## Hf4Bi2NaKO12 (Pmm2), -0.5% biaxial strain parallel to (100)
PBEsol results
largest O–ligand distance in the first coordination shell: 2.187 Å
lattice strain perpendicular to the (100) planes: 0.403 %

## Co2MgO3 (P3m1)
CHGNet 0.3.0 (machine-learned potential) results
remark: not the ground state
B0: 97 GPa

## ZnCd2SeTe2 (P3m1), -0.75% biaxial strain parallel to (0001)
Stillinger-Weber (force field) results
remark: without LO-TO splitting
maximum zone-center phonon frequency (no LO-TO splitting): 270 cm-1

## Ti2ZrPb3O9 (P4mm), +1.5% biaxial strain parallel to (001)
PBE results
theoretical band-gap energy: 1.8 eV

## MnP2O7 (P6_3/m), ↑↓↑↓ spin stacking of (0001) planes
PBE+U results
remark: doubtful: it includes the strain energy of another functional's geometry
total energy relative to the ferromagnetically initialized calculation: 0.53 meV per Mn atom

## GaNaSe2 (P-6m2)
PBE+D3(BJ) results
heat of formation: -0.2 eV atom⁻¹

## post-perovskite MgNaF3, input structure: Cmcm, No. 63
PET-MAD-S 1.6 (machine-learned potential) results
B0: 73 GPa
experimental value: bulk modulus 54 GPa (powder, high-pressure XRD equation of state extrapolated to zero pressure)

## HfSSe (P-3m1), ordered, space group P-3m1, 38% unlike pairs
HSEsol results
theoretical band-gap energy: 1.1 eV

## Sc2GaAl3N6 (Cm), +0.5% uniaxial strain along [100]
PBEsol results
unit-cell edge length a: 13.27 Å
cell length b: 2.992 Å
cell parameter along the c axis: 5.940 Å
density: 4.700 g/cm³
mean nearest-neighbour distance: 2.065 Å
shortest bond length from Sc to its first coordination sphere: 2.133 Å

## Si2N2O (Cmc21), -3% biaxial strain in the (010) plane
PBEsol results
unit-cell edge length a: 8.663 Å
cell length b: 5.590 Å
cell parameter along the c axis: 4.722 Å
density: 2.910 g/cm³
mean nearest-neighbour distance: 1.657 Å
shortest bond length from O to its first coordination sphere: 1.623 Å
experimental value: Si2N2O (Cmc21): a = 8.891, b = 5.478, c = 4.83 Å (diffraction, on the paper's own axes); unstrained Si2N2O (orthorhombic, Cmc21): density 2.81 g/cm³ (theoretical density)

## TiZrBa2O6 (P4/mmm)
PBEsol results
harmonic mean of the directional hole effective masses: 1.288 m_0

## Al4TeSe2S (P3m1)
PBE+D3(BJ) results
single-crystal elastic constant C13: 9.99 GPa
single-crystal elastic constant C33: 36.69 GPa
single-crystal elastic constant C44: 9.26 GPa